Simulation summary

HSE06 predicts that Te substituting for Cl (next to 1 Na and 1 Sc) in NaScIn2Cl6 (R3) (1 in 18) has a theoretical gap between filled and empty levels of 0.000 eV.
PET-MAD-S 1.6 (machine-learned potential) predicts that a neutral Sb monovacancy in HfZrCSb (P63mc) (pure-element reservoirs, 32-atom supercell) has a formation energy of 2.10 eV.
HSE06 predicts that InSnI3 (R-3) has a volume of 47.3 Å³/atom.
PBEsol gives cuprite Cu2O a volume of 12.5 Å³/atom. In experiments on Cu2O (Pn-3m), the volume is 12.97 Å³/atom (diffraction).
WC gives Na substituting for Li in layered LiRhO2 (R-3m) (1 in 13) a theoretical widest gap near the Fermi level of 1.321 eV and a theoretical gap between filled and empty levels of 1.321 eV.
HSE06 predicts that CoAl5 (P-3m1) (remark: doubtful: it includes the strain energy of another functional's geometry) has a formation energy of -0.07 eV/atom.
HSEsol+SOC predicts that ordered Ba0.5Ca0.5AuAs(11-20) surface (P-3m1) (t_film = 6.7 Å) has a theoretical band gap of 0.16 eV.
r2SCAN+rVV10 predicts that substitutional Ge on the Co site in A15 V3Co (1/8 substitution) has a substitution energy of -0.52 eV.